First-principles data

crystal	symmetry	theory	volume [A^3/atom]	expt.
intermetallic Ag2CoSn	P4/nmm, tetragonal	PET-OMat-S (machine-learned potential)	17.0	-
PbSb2O6-type strontium metaantimonate	P-31m, trigonal	BLYP+D4	14.7	volume = 14.35 Å³/atom (294 K, diffraction)
potassium indium sulfide KInS2	R-3m, rhombohedral	PBEsol	23.5	KInS2 (C2/c): volume = 27.91 Å³/atom (diffraction)
BaSrMoO4	I4mm	PBEsol	14.9	-
intermetallic Ti2Cu12AlNi	Fmm2, orthorhombic	r2SCAN	12.1	-
titanium molybdenum nitride TiMoN2	P-3m1, trigonal	PET-OMat-S (machine-learned potential)	9.9	-
Ta2GeSe	Imm2, orthorhombic	PBE	17.7	-
intermetallic TiNiCuZn	P4mm, tetragonal	PET-OMat-S (machine-learned potential)	13.3	-